DFT results

MoAu3Zn2 (P4/mmm, no. 123); PET-OMat-S (machine-learned potential); volume per atom 16.3 Å^3/atom
SnGe2C (R3m, no. 160), under 6 GPa; DFT-PBEsol; volume per atom 18.1 Å^3/atom
GaAl2N3 (P63mc, no. 186); DFT-r2SCAN; volume per atom 10.7 Å^3/atom
Nb3Si2 (P4/mbm, no. 127); DFT-r2SCAN; volume per atom 15.9 Å^3/atom
Ca2VO3 (Immm, no. 71), uniaxially strained by -1.6% along [010]; PET-OMat-S (machine-learned potential); volume per atom 12.7 Å^3/atom
Sc3In2Al2N7 (R-3m, no. 166), -2% (0001) biaxial strain; DFT-HSE06; volume per atom 10.4 Å^3/atom
InBiS2 (C2/m, no. 12), under 2 GPa; SevenNet-l3i5 (machine-learned potential); volume per atom 25.6 Å^3/atom
L12 Al3Y (Pm-3m); TM; volume per atom 18.8 Å^3/atom
ScSb2O4Cl (P4/mmm, no. 123); DFT (LDA); volume per atom 13.8 Å^3/atom
Zr3N4 (R-3m, no. 166), -0.8% (0001) biaxial strain; DFT (LDA); volume per atom 11.8 Å^3/atom [experiment: unstrained Zr3N4 (I-43d): volume 10.94 Å³/atom (diffraction)]
ordered In0.6Ga0.2Al0.2As (Cm, no. 8); DFT-r2SCAN; volume per atom 26.1 Å^3/atom
Pb5SnTe6 (P-3m1, no. 164); GFN1-xTB (tight binding); volume per atom 29.3 Å^3/atom
TiSnPtSe6 (Cm, no. 8); r2SCAN+D3(BJ); volume per atom 23.2 Å^3/atom
La4Zn (I4/mmm, no. 139); r2SCAN+SOC; volume per atom 33.0 Å^3/atom
PbBi2TiO6 (R3, no. 146); PET-OMat-S (machine-learned potential); volume per atom 15.6 Å^3/atom
Lu2AlSi2 (Immm, no. 71); MACE-MPA-0 (machine-learned potential); volume per atom 19.1 Å^3/atom [experiment: volume 19.07 Å³/atom (diffraction)]
ScAuAg (I4mm, no. 107); DFT-r2SCAN; volume per atom 18.4 Å^3/atom
full-Heusler MnCo2Al, +0.8% (001) biaxial strain; HSE12s (remark: doubtful); volume per atom 14.4 Å^3/atom
Hf2RuCu (Fm-3m, no. 225), uniaxially strained by -1.6% along [110]; DFT-PBEsol; volume per atom 16.5 Å^3/atom
CaMgS2 (Cmcm, no. 63); SevenNet-0+D3(BJ) (machine-learned potential); volume per atom 21.6 Å^3/atom
SiC (Imm2, no. 44); DFT-HSE06; volume per atom 11.2 Å^3/atom [experiment: SiC (R3m): volume 10.36 Å³/atom (diffraction)]
Au3CuAg2 (C2/m), -1.5% uniaxial strain along [010]; DFT-r2SCAN; volume per atom 16.5 Å^3/atom
Pd (Fm-3m), +1.6% uniaxial strain along [111]; MACE-MPA-0 (machine-learned potential); volume per atom 15.6 Å^3/atom [experiment: unstrained Pd (Fm-3m): volume 14.75 Å³/atom (diffraction)]
CaNi3Al2 (P6/mmm, no. 191); vdW-DF3-opt1; volume per atom 14.7 Å^3/atom